Computed values

With r2SCAN0, we obtain for monoclinic ordered Mg0.2Zn0.8O (No. 12) (ε_biax = -1% in the (001) plane) a theoretical smallest direct gap of 4.814 eV. As measured, Mg0.2Zn0.8O (alloy, Fm-3m) has a smallest direct gap of 4.73 eV (film, abstract says band gap).
With PBE0@PBE, we obtain for HfS2 (P21/c) a theoretical band gap of 2.52 eV. Experimentally, HfS2 (1T octahedral layered, P-3m1) has a band gap of 1.96 eV.
With r²SCAN, we obtain for a sheet of MgP2SnS6 an electron affinity of 3.76 eV.
With PBE, we obtain for Fe8Zn5B4 (Cmmm) a largest spin moment on one atom of 1.550 μB.
Calculations on orthorhombic ordered Mg0.6Zn0.4O (No. 71) with PBE+D3(BJ) yield a volume of 9.6 Å³ per atom.
With EAM (force field), we obtain for W6PtCo (Pm-3) a lowest optical phonon at the zone centre (negative if imaginary) of 109.2 cm⁻¹.
With SevenNet-0 (machine-learned potential), we obtain for trigonal LiMgAlF6 (No. 163) a lowest optical phonon at the zone centre (negative if imaginary) of 124.5 cm⁻¹.
With PBE, we obtain for trigonal YInN2 (No. 156) a shear modulus (Hill average) of 38.10 GPa, a Young's modulus (Hill average) of 102.4 GPa, an elastic constant C11 of 179.4 GPa, an elastic constant C12 of 94.17 GPa and an elastic constant C13 of 87.34 GPa.